DFT results

## Pd₃Ni₃Ge₂Si (space group P31m), neutral germanium antisite on the nickel site, supercell of 27 atoms
r2SCAN results
mean outward shift of the defect site's first shell of neighbours: 0.031 Å
largest shift of a host atom: 0.275 Å

## X1-Lu₂SiO₅, niobium atom occupying a lutetium lattice site (site 2 of 2), site fraction 1/8
PBEsol results
calculated widest gap near the Fermi level: 3.031 eV
calculated gap between filled and empty levels: 0.896 eV
measured: undoped Lu2SiO5 (C2/c): optical gap 6.6 eV (8 K)

## AgCu₄Al₂ (space group I4/mmm), (100) surface, 7.5 Å thick film
PBEsol results
surface energy: 1.71 J/m2

## IrSnSe (space group P2₁/c)
HSE06 results
calculated smallest direct gap: 1.368 eV
hole mass (harmonic mean over directions): 0.313 m_e

## Ge₄C (space group C2/m), (110) surface, 7.2 Å thick film
AM05 results
remark: doubtful: it includes the strain energy of another functional's geometry
surface energy: 0.87 J/m2

## BaIrIn₄ (space group Pmma)
HSE06 results
calculated band gap: 0.00 eV

## Sc₄PtPd₂Zn (space group R3̄m), lutetium atom occupying a scandium lattice site (14-fold site), site fraction 1/16
MACE-MPA-0 (machine-learned potential) results
substitution energy: -0.05 eV

## ScAg₂InO₄ (space group P3̄m1), (112̄0) surface, 8.1 Å thick film
r2SCAN results
electron affinity: 3.81 eV

## Ca₄Ag₃Ge (space group R3̄m), neutral germanium antisite on the calcium site (8-fold site), 32-atom supercell, elemental reference states
LDA results
remark: doubtful: it includes the strain energy of another functional's geometry
formation energy: 1.50 eV

## Ir₇SbSi₁₀ (space group Cm), close dopant pair
HSE06 results
remark: doubtful: the cells may differ in a second way, such as a distortion that only some of them made, so their differences needn't come from the stated change
density of states within about 0.4 eV of the Fermi level: 0.127 states/eV per atom

## Y₄Pd₃Cu (space group Pmm2), strontium atom occupying an yttrium lattice site (next to 7 Pd), site fraction 1/16
BEEF-vdW results
remark: doubtful: it includes the strain energy of another functional's geometry
substitution energy: 0.77 eV

## Mg₂AuAg (space group Fm3̄m)
HSE06 results
remark: doubtful: it includes the strain energy of another functional's geometry
formation energy: -0.43 eV/atom

## MgCu₂SiSe₃Te (space group Cm)
r2SCAN+SOC results
formation energy: -0.55 eV/atom

## TiPt₂CuAl₂ (space group P2/m)
PET-OMat-S (machine-learned potential) results
lowest optical phonon at the zone centre (negative if imaginary): 29.52 cm⁻¹

## Hf₃GaC₂ (space group P6₃/mmc), neutral gallium antisite on the hafnium site (6-fold site), 36-atom supercell, elemental reference states
MACE-MPA-0 (machine-learned potential) results
formation energy: 5.36 eV

## BaSnO₃ (space group R3̄), (112̄0) surface, 11.4 Å thick film
HSE06 results
calculated smallest direct gap: 4.207 eV
measured: bulk BaSnO3 (cubic perovskite, Pm-3m): smallest direct gap 3.5 eV (approximate)

## RuCo₂Al (space group Fm3̄m), (110) surface, 4.1 Å thick film
r2SCAN results
remark: doubtful
work function: 4.75 eV

## K₄Li₂AlGaP₄ (space group I222)
PET-OMAD-S (machine-learned potential) results
bulk modulus: 29 GPa

## V₂MoAu, (100) surface slab, ca. 9 Å thick, in the ordered crystal's own setting
PBEsol results
remark: doubtful: the cells may be in different spin or electronic states, so their differences needn't come from the stated change
mean distance to the nearest neighbour: 2.537 Å
height between the outermost atoms: 8.026 Å

## HfNbCN (space group P3m1), (112̄0) surface, 6.2 Å thick film
HSE06 results
calculated band gap: 0.00 eV

## IrCuAl₂ (space group Fm3̄m), zinc atom occupying an aluminum lattice site, site fraction 1/16
AM05 results
remark: doubtful: it includes the strain energy of another functional's geometry
substitution energy: 0.74 eV

## Cs₂KNiF₆ (space group Fm3̄m), (110) surface, 9.4 Å thick film
WC results
density of states within about 0.2 eV of the Fermi level: 0.445 states/eV per atom
spin polarisation near the Fermi level: -16.92 %
largest spin moment on one atom: 1.917 μB

## Zr₃Pt₂PdAlIn₂ (space group Amm2)
LDA results
density of states within about 0.4 eV of the Fermi level: 0.437 states/eV per atom

## ordered W₀.₂Mo₀.₈S₂ (space group Cm)
rVV10 results
hole mass (harmonic mean over directions): 0.732 m_e
shear modulus (Hill average): 36.48 GPa
Young's modulus (Hill average): 90.46 GPa
Poisson's ratio (Hill average): 0.240

## SbPS₄ (space group C222₁)
vdW-DF3-opt1 results
calculated widest gap near the Fermi level: 1.764 eV
calculated gap between filled and empty levels: 1.764 eV

## SrV3O7 (space group Pmmn)
HSE06 results
calculated widest gap near the Fermi level: 3.551 eV
calculated gap between filled and empty levels: 3.551 eV
largest spin moment on one atom: 0.788 μB

## In₂S₂Se (space group C2/c)
HSE06 results
lattice constant a: 11.63 Å
lattice constant b: 6.678 Å
lattice constant c: 7.220 Å
density: 5.324 g/cm³
mean distance to the nearest neighbour: 2.586 Å
β of the conventional cell: 124.0 °

## YBiO₂I₂ (space group P4mm)
LDA results
hole mass (harmonic mean over directions): 0.598 m_e

## BiPO4 (space group Cmcm), (100) surface, 7.0 Å film
HSE06 results
calculated smallest direct gap: 5.724 eV

## MgAgZn₂ (space group I4/mmm), aluminum atom occupying a zinc lattice site, site fraction 1/16
PBEsol results
density of states within about 0.4 eV of the Fermi level: 0.276 states/eV per atom

## La₂OSe₂ (space group Cmc2₁), (110) surface, 8.0 Å thick film
PBEsol results
mean distance to the nearest neighbour: 2.488 Å
distance between the film's outermost nuclei: 8.484 Å
shortest distance between two atoms: 2.155 Å

## Mo₄S₄Se₃Te (space group Cm)
r2SCAN+rVV10 results
calculated widest gap near the Fermi level: 0.609 eV
calculated gap between filled and empty levels: 0.609 eV